Formula, Space group, System, Functional, Remark, "Calculated direct gap Eg,dir [eV]", observed
OsSbSe (010) surface, "P2_1/c, no. 14", 12.6 Å film, DFT (PBEsol), -, 0.390, -
AlCl3, C2/m, "sheet, 3 layers", HSE06@PBE, -, 6.845, -
hafnium germanate (100) surface, "Cmmm, no. 65", 9.7 Å film, DFT-LDA, -, 0.706, -
cubic diamond (carbon), -, "(111) surface, 4.1 Å film, hydrogen-capped", DFT (PBEsol), doubtful, 4.482, "bulk C (diamond, Fd-3m): smallest direct gap = 7.3 eV (Γ25'v to Γ15c)"
W2S3Se, "Pmc2_1, no. 26", "2D form, 2 layers", HSEsol, -, 1.950, -
SnSb2S2Te2, "R3m, no. 160", "2D form, 2 layers", HSE06 hybrid DFT, "doubtful: the step to a band edge, which was taken from another method's bands, may not hold here", 0.280, -
V2MoO8, "Cm, no. 8", "2D form, 2 layers", B3LYP, -, 2.688, -
InGaS2, "P3m1, no. 156", "2D form, 1 layer", PBE+D3(BJ), -, 2.107, -
PbCdSSe, R3m, -, HSE06@PBE, -, 1.797, -
CaZnF4 (010) surface, "Cmmm, no. 65", 14.1 Å film, PBE0@PBE, -, 7.678, -
Sb3GaSe4Te2, Cm, "sheet, 2 layers", DFT-LDA, doubtful: the gap is so narrow that the bands may be crossed or inverted, 0.461, -
TiSn2S4Se2, C2/m, "sheet, 2 layers", PBE+D3(BJ), doubtful: the gap is so narrow that the bands may be crossed or inverted, 0.362, -
wurtzite boron phosphide, "P6_3mc, no. 186", -, HSEsol, -, 3.607, "BP (F-43m): smallest direct gap = 4.25 eV (film, photo- and electroreflectance)"
In2AsSb (11-20) surface, "P3m1, no. 156", 4.4 Å film, PBE+D3(BJ), -, 1.546, "InAs0.50Sb0.50 (alloy, zinc blende, F-43m): band gap = 0.11 eV (film, 5 K, magneto-infrared transmission)"
ZrO2, Pca21, -, DFT (PBEsol), -, 3.921, "ZrO2 (monoclinic, P21/c): smallest direct gap = 5.3 eV (electron energy loss spectroscopy)"
B1 zinc(II) oxide, -, -, HSE06@PBE, -, 3.867, ZnO (P63mc): band gap = 3.37 eV (300 K)
HfZrO4, Pmmn, -, PBE0@PBE, -, 6.992, -
BiSbTe3, "P2/m, no. 10", "2D form, 1 layer", HSE06@PBE, -, 1.387, -
scheelite-type lead(II) tungstate (001) surface, -, 11.9 Å film, DFT (PBE), -, 3.011, bulk PbWO4 (I41/a): optical gap = 4.2 eV (room-temperature reflectance maximum)
yttrium trifluoride, "P-3m1, no. 164", -, PBE0@PBE, -, 10.91, -
Pb6SeTe5, "P-3m1, no. 164", -, HSE06@PBE, -, 1.002, -
tetradymite-type Sb2SeTe2, "R-3m, no. 166", "2D form, 3 layers", DFT-LDA, -, 0.237, "bulk Sb2SeTe2 (R-3m): band gap = 0.34 eV (296 K, optical transmission)"
monoclinic Li2ZrO3, C2/c, -, r2SCAN meta-GGA, -, 4.440, "smallest direct gap = 5.5 eV (powder, UV-vis diffuse reflectance)"